[DFT (PBEsol)] AsNb2Si [P6_3/mmc, #194]: cell volume per atom = 17 Å³ per atom
[DFT (r2SCAN)] Al5RuW2 [P4/mmm, #123]: cell volume per atom = 15 Å³ per atom
[optB88-vdW] C2HfSi [P3m1, #156], +0.8% isotropic strain within the (0001) plane: cell volume per atom = 13 Å³ per atom
[PET-MAD-S 1.6 (machine-learned potential)] InBPSb [P3m1]: cell volume per atom = 22 Å³ per atom
[PBE+D3] wurtzite AlN: cell volume per atom = 11 Å³ per atom; vs observed: volume = 10.43 Å³/atom (diffraction)
[DFT (r2SCAN)] C2SiTi [P3m1, #156], under uniaxial strain of +0.75% in the [11-20] direction: cell volume per atom = 12 Å³ per atom
[PET-OMat-S (machine-learned potential)] zinc-blende SeZn, under uniaxial strain of -2% in the [001] direction: cell volume per atom = 24 Å³ per atom; vs observed: unstrained SeZn (F-43m): volume = 22.76 Å³/atom (diffraction)
[PET-OMat-S (machine-learned potential)] face-centered cubic Pt, P = 3 GPa: cell volume per atom = 15 Å³ per atom; vs observed: Pt (Fm-3m) at ambient pressure: volume = 15.09 Å³/atom (diffraction)
[DFT (PBEsol)] rock-salt BaTe: cell volume per atom = 42 Å³ per atom; vs observed: volume = 42.62 Å³/atom (diffraction)
[DFT-LDA] B27 SiTi: cell volume per atom = 14 Å³ per atom
[DFT-LDA] AlBaHSi [P3m1, #156]: cell volume per atom = 20 Å³ per atom
[SevenNet-0 (machine-learned potential)] wurtzite GaN [P63mc]: cell volume per atom = 12 Å³ per atom; vs observed: volume = 11.52 Å³/atom (diffraction)
[DFT (PBEsol)] AlGeY [I4_1md, #109]: cell volume per atom = 20 Å³ per atom; vs observed: AlGeY (Cmcm): volume = 20.31 Å³/atom (diffraction)
[DFT (r2SCAN)] Ge2TaZr [P4/mmm, #123]: cell volume per atom = 19 Å³ per atom
[DFT (PBEsol)] AlB2-type B2Y, -1.2% isotropic strain within the (0001) plane: cell volume per atom = 12 Å³ per atom; vs observed: unstrained B2Y (P6/mmm): volume = 12.12 Å³/atom (diffraction)
[rev-vdW-DF2] AlB2-type B2Nb: cell volume per atom = 9 Å³ per atom
[EAM (force field)] AgZr2 [I4/mmm, #139], -0.75% isotropic strain within the (001) plane (remark: doubtful: it relaxed to a cell whose proportions differ from the given one's by over 8%): cell volume per atom = 21 Å³ per atom; vs observed: unstrained AgZr2 (I4/mmm): volume = 21.08 Å³/atom (diffraction)
[DFT (PBEsol)] Mo3Ti [P4/mmm, #123]: cell volume per atom = 15 Å³ per atom
[rSCAN] ordered BeTe0.5Se0.5 [P-4m2, #115]: cell volume per atom = 20 Å³ per atom
[DFT (PBE)] rock-salt HfN, -1.2% isotropic strain within the (110) plane: cell volume per atom = 11 Å³ per atom; vs observed: unstrained HfN (Fm-3m): volume = 11.53 Å³/atom (diffraction)
[WC] Ge3Nb [I4/mmm, #139]: cell volume per atom = 17 Å³ per atom
[DFT (r2SCAN)] L11 CuPt: cell volume per atom = 14 Å³ per atom
[PBEsol+D3(BJ)] ordered Ga0.5Al0.5Sb [P-4m2, #115], P = 2 GPa: cell volume per atom = 27 Å³ per atom
[GFN1-xTB (tight binding)] AgBr4Cu3 [Pm-3m, #221]: cell volume per atom = 21 Å³ per atom